DFT results

- ε-InSe: LDA (VWN) (remark: doubtful: the gap is so narrow that the bands may be crossed or inverted) calculated band gap Eg 0.1 eV; vs observed: band gap = 1.31 eV (4 K, near-band-edge photoluminescence peak)
- Sr2FeNbO6 [P4/mmm]: GGA-PBEsol average DOS within approximately ±0.2 eV of the Fermi level 0.284 states/eV per atom, spin polarization near the Fermi level -41.24 %, largest atomic spin magnetic moment 2.864 μB
- PbGeP₂ [P3m1, No. 156]: PBE+D3(BJ) E_f 0.1 eV per atom
- WSe₃ [Pm-3m, No. 221]: PW91 average DOS within approximately ±0.2 eV of the Fermi level 0.749 states/eV per atom
- Pt3Ni3Al2 [Pmmm], +1.6% biaxial strain in the (001) plane: PET-OMat-S (machine-learned potential) ΔE vs. the undeformed cell 4.812 meV atom⁻¹, average in-plane stress (tensile positive) 3.531 GPa
- MnS [R-3m, No. 166], under biaxial strain of +3.6% in the (0001) plane, other dimensions fixed: LDA magnetic moment per atom 0.0 Bohr magnetons per atom
- Sn₂PbBaO₆ [P4/mmm, No. 123], +1.6% axial strain in the [110] direction: MACE-MPA-0 (machine-learned potential) ΔE vs. the undeformed cell 2.239 meV atom⁻¹, uniaxial tensile stress (negative in compression) 3.108 GPa
- SiGe [P-6m2, No. 187], -1.6% (0001) biaxial strain: Tersoff (force field) ΔE vs. the undeformed cell 7.011 meV atom⁻¹, average in-plane stress (tensile positive) -3.364 GPa
- BiNaS₂ [R-3m, No. 166], +0.75% (0001) biaxial strain: GGA-PBE volume 25 Å³/atom
- RhRu₂ [Cmcm, No. 63], -2% (100) biaxial strain: rSCAN calculated band gap Eg 0.0 eV
- HfSn2SSe5, sheet, +1% uniaxial strain along a shortest lattice vector, other dimensions held: HSE06@PBE (remark: doubtful) electron affinity χ 5.4 eV
- cubic SrTiO3 [Pm-3m], +1.5% biaxial strain in the (111) plane: rigid-ion Morse (force field) volume 12 Å³/atom; vs observed: unstrained SrTiO3 (Pm-3m): volume = 11.85 Å³/atom (diffraction)